First-principles data

PBEsol gives tetragonal AlNbO4 (No. 119) a ΔHf of -2.87 eV atom⁻¹. PBEsol predicts that CaScSb (P4/nmm) has an incompressibility of 52 GPa. r2SCAN predicts that Ga3AlNAs3 (Pm) (+0.5% biaxial strain in the (001) plane) has a lowest ω_opt(Γ) (< 0 if imaginary) of 58.95 1/cm. RPA@r²SCAN predicts that As5P3 (P3m1) has a ΔHf of 0.05 eV atom⁻¹. HSE06 gives trigonal KLuSe2 (No. 164) an atomic volume of 28.6 Å³ per atom. rMS-RPBEl gives cubic Nb3W5 (No. 229) (in the V3W5 lattice) a DOS within ~0.2 eV of EF of 0.414 states/eV per atom. PBEsol predicts that hexagonal LiNa2P (No. 194) has a mass per unit volume of 1.753 g/cm^3, a ⟨dNN⟩ of 2.776 angstrom, a cell parameter a of 4.533 angstrom, a cell length c of 8.933 angstrom and a ⟨d⟩ from the P site to its 11 NNs of 2.896 angstrom. PBEsol gives rhombohedral NbNi3Si4 (No. 146) a ΔHf of -0.43 eV atom⁻¹. r2SCAN predicts that triclinic AsS2Sc (No. 1) (remark: without LO-TO splitting) has a highest-frequency Γ mode without LO–TO splitting of 375 1/cm. MACE-MPA-0 (machine-learned potential) predicts that Sr2InO3H (I4mm) has a lowest ω_opt(Γ) (< 0 if imaginary) of -61.64 1/cm. PBEsol+D3(BJ) gives tetragonal Al4As3P (No. 115) an atomic volume of 21.8 Å³ per atom. r2SCAN gives W2IrCo (Pmmm) a DOS within ~0.2 eV of EF of 0.511 states/eV per atom, a mean carrier speed at the Fermi energy of 5.173 10⁵ m/s, a directionally averaged bare plasma frequency of 6.125 eV and an orientationally averaged ρλ figure of merit of 9.060 10⁻¹⁶ Ω m². HSE06 predicts that monoclinic AuLaO3 (No. 11) has a calculated bandgap energy of 3.34 eV. r²SCAN+rVV10 gives ZrSe2 (R-3m) (at 3 GPa) a calculated direct band gap of 1.204 eV. As measured, ZrSe2 (P-3m1) at ambient pressure has a smallest direct gap of 1.61 eV. BEEF-vdW predicts that cubic CoGaRuTi (No. 216) (at 2 GPa) has a lowest ω_opt(Γ) (< 0 if imaginary) of 223.0 1/cm. PBEsol gives YCoNi3Sn (P2/m) a DOS within ~0.4 eV of EF of 0.972 states/eV per atom, a modulus of rigidity (Hill average) of 72.49 GPa, a VRH Young's modulus of 188.1 GPa, a maximum phonon frequency at Γ (simulation cell) of 321.7 1/cm, a ΔE_mix vs. Cmmm YNi4Sn and Cmmm YCo4Sn of 1.441 meV atom⁻¹ and a ν_VRH of 0.297.